DFT results

When SiSe₂ in I4₁/a is calculated with HSE06, the calculated band gap is 3.31 eV. Experiment gives SiSe2 (phase not stated) a band gap of 2.4 eV. We ran r2SCAN on SrRhGaGe in Pnma (no spin) and found that its density is 6.56 g/cm³, its cohesive energy is 4.14 eV/atom and its states at Fermi level is 0.453 per eV per atom. We ran r2SCAN+rVV10 on K₂Sc₉Te₁₀ (potassium scandium telluride) in P3̄m1 and found that its exfoliation energy is 31.6 meV/Å² and its exfoliation energy without the dispersion term is 26.3 meV/Å². When Na₃CuTe₂ (sodium copper telluride) in Ibam is calculated with r2SCAN, the bulk modulus is 27 GPa. We ran r2SCAN on intermetallic Ir₁₀Be₃Ga₇ in P4mm and found that its volume is 13.0 Å³/atom. We ran r2SCAN+rVV10 on the (112̄2) facet of ordered Ge₀.₇₅Si₀.₂₅ in P3m1 and found that its surface energy is 1.39 J/m2. When Li₄Co₂Si₃ (lithium cobalt silicide) in P6̄2m is calculated with r2SCAN+rVV10, the density is 3.11 g/cm³, the energy above competing phases is 405 meV/atom, the cohesive energy is 3.39 eV/atom and the states at Fermi level is 0.45 per eV per atom. When Mg₈MoSn₇Sb₁₆ (magnesium molybdenum tin antimonide) in P4̄ is calculated with r2SCAN+rVV10, the shear modulus is 17 GPa and the Young's modulus is 45 GPa. When CuReN₂ (copper rhenium nitride) in P6₃/mmc is calculated with r2SCAN, the density is 10.80 g/cm³, the energy above competing phases is -127 meV/atom and the cohesive energy is 5.42 eV/atom. When ordered CsMg₄Sb₀.₃₇₅As₂.₆₂₅ in P4/mmm (gap: HSE06, wavelength: 589, thickness: 500) is calculated with r2SCAN with independent particles and HSE06's gap, the spread of the onset of absorption between polarisations is 0.54 eV, the absorption coefficient at 589 nm is 1.32 per μm, the limiting solar efficiency of a film 500 nm thick is 18.1 % and the electronic permittivity by independent particles is 7.00. When Sc₂Zr₄GeSe₁₂ in C2/m is calculated with r2SCAN, the density is 4.89 g/cm³, the energy above competing phases is 31 meV/atom and the cohesive energy is 4.93 eV/atom. When Hf3Rh2Pb2 in I4/mmm is calculated with r2SCAN (remark: the magnetic order is undecided), the magnetic moment is 0.04 μB/atom. When the (101̄4) facet of ordered Zr₀.₅Ti₀.₅N in R3̄m is calculated with r2SCAN, the surface energy is 1.50 J/m2. We ran r2SCAN on Ti₈MoC₆Sb₂ in Pc and found that its bulk modulus is 165 GPa. We ran HSE06, as a correction to r2SCAN+rVV10 on the (001) surface of Ti2V2O9 in C2/m and found that its ionisation energy by HSE06 is 9.88 eV and its electron affinity by HSE06 at the most stable face is 6.56 eV. When hexagonal GaTe in P63/mmc is calculated with HSE06, the calculated least direct gap is 1.48 eV and the calculated band gap with spin-orbit coupling is 0.78 eV. In experiments on GaTe (P63/mmc), the smallest direct gap is 1.45 eV (film, optical transmission).